Calculated properties

Crystal & Space group & System & Theory & Remark & Result & experiment \\
\hline
Ni2GaAl & P63/mmc & - & PBEsol & - & ΔH_f -0.50 eV per atom & - \\
Na4Ba3SrAs4 & P-43m & - & PBEsol & - & effective mass of electrons 0.19 m₀ & - \\
Sn2RbCsO3 & #166 & - & LDA & - & effective mass of electrons 0.29 m₀ & - \\
Al4CdRu3 & #47 & - & r²SCAN & - & intrinsic resistivity at 300 K 9.4 uOhm cm & - \\
K2RbScI6 & R3 & - & r²SCAN & - & ΔH_f -1.73 eV per atom & - \\
Ga2Al3P2Sb3 & R3m & at 1.5 GPa & optB88-vdW & - & volume 25.6 Å3/atom & - \\
WVHfSi6 & #42 & - & LDA & - & ΔH_f -0.42 eV per atom & - \\
Co3Ge & #221 & - & OFR2 & - & electronic density of states near the Fermi level (within about 0.2 eV) 1.398 states/eV per atom; Fermi velocity averaged over the Fermi surface 1.590 10⁵ m/s; spin polarization around the Fermi energy -76.63 %; maximum local spin moment 1.081 Bohr magnetons & - \\
Li2H4O2BrI & #25 & - & PBEsol & - & volume 13.7 Å3/atom & - \\
Mo2NbSi6 & #21 & +1% biaxial strain parallel to (001) & r²SCAN & - & cell length a 4.730 Å; lattice parameter b 8.134 Å; c-axis lattice parameter 6.507 Å; ρ 6.013 g/cc; average nearest-neighbour interatomic distance 2.543 Å; smallest first-neighbour distance of niobium 2.587 Å & - \\
PbSrF6 & #225 & with the lattice vectors of SrThF6 & DD-r2SCANH & - & theoretical E_gap 9.82 eV & - \\
PbSb2O6-type CaSb2O6 & - & -4.5% biaxial strain parallel to (0001) & PBEsol & - & lattice strain Δd/d_0 of the (0001) planes 4.854 % & - \\
Al2In2P3Sb & #38 & - & r²SCAN & - & cell length a 4.149 Å; lattice parameter b 8.241 Å; c-axis lattice parameter 11.74 Å; ρ 4.122 g/cc; average nearest-neighbour interatomic distance 2.471 Å & - \\
Ta2LuYO8 & #5 & - & HSEsol & - & theoretical minimum direct band gap 5.771 eV & - \\
MoCuO4-III & - & -3% biaxial strain parallel to (010) & PBEsol & not the ground state; doubtful & volume 10.6 Å3/atom & unstrained MoCuO4 (P-1): volume = 11.13 Å³/atom (diffraction) \\
HfGeSe4 & I41/a & -1.2% uniaxial strain along [100] & PBEsol & without LO-TO splitting & top zone-centre optical mode 252 cm⁻¹ & - \\
Al3Zr4 & #191 & - & PBEsol & - & phonon-limited basal-plane resistivity at 300 K 34.21 uOhm cm; phonon contribution to the c-axis resistivity at 300 K 16.86 uOhm cm; electron-phonon coupling constant λ 0.356; mean free path of electrons at 300 K 6.460 nm & resistivity = 105.6 μΩ cm (293 K) \\
SnO & #31 & -1% biaxial strain parallel to (001) & LDA & doubtful: it relaxed to a cell whose proportions differ from the given one's by over 8%; without LO-TO splitting & top zone-centre optical mode 488 cm⁻¹ & - \\
BeSr2N2 & #139 & - & LDA & - & theoretical E_gap 0.82 eV & - \\
Sn4Ge7Si & #156 & - & GFN1-xTB (tight binding) & without LO-TO splitting & top zone-centre optical mode 292 cm⁻¹ & - \\
Cd4MgSSe4 & #160 & - & HSE06 & - & volume 27.7 Å3/atom & - \\
Al4TiAg3 & #123 & - & r²SCAN & - & volume 16.3 Å3/atom & - \\
AlZnPtRu & #216 & - & HISS & without LO-TO splitting & top zone-centre optical mode 313 cm⁻¹ & - \\
Mg3HgTe4 & #215 & - & MS0 & - & ΔH_f -0.79 eV per atom & - \\
NbAlCa2O6 & #225 & - & vdW-DF-cx & - & hole effective mass (harmonic mean over directions) 1.147 m₀; G_VRH 116.5 GPa; Hill Young's modulus E_H 289.2 GPa; elastic constant C11 351.0 GPa; elastic constant C12 104.2 GPa; elastic constant C44 112.1 GPa & - \\
Sc2MgGeO6 & #164 & - & HSE06 & - & theoretical E_gap 0.87 eV & - \\
Pb3Sn2Se2Te3 & #160 & uniaxial [1-100] strain of -0.8% & LDA & doubtful: the gap is so narrow that the bands may be crossed or inverted & theoretical minimum direct band gap 0.139 eV & - \\
BaSnF4 & Amm2 & - & PET-MAD-S 1.6 (machine-learned potential) & - & ΔH_f -3.30 eV per atom & - \\
ZnRhV & #129 & -1% biaxial strain parallel to (001) & PET-OMAD-S (machine-learned potential) & without LO-TO splitting & top zone-centre optical mode 315 cm⁻¹ & - \\
Al3MnTiHf2 & #183 & uniaxial [11-20] strain of +2% & WC & - & electronic density of states near the Fermi level (within about 0.2 eV) 0.778 states/eV per atom; spin polarization around the Fermi energy 27.47 %; maximum local spin moment 2.456 Bohr magnetons & - \\
RhLaAs & #109 & - & AM05+SOC & - & electronic density of states near the Fermi level (within about 0.2 eV) 0.571 states/eV per atom & - \\
Au & - & - & PBEsol & - & electron-phonon coupling constant λ 0.168; mean free path of electrons at 300 K 36.20 nm & electron–phonon coupling constant = 0.13 (femtosecond pump-probe reflectivity) \\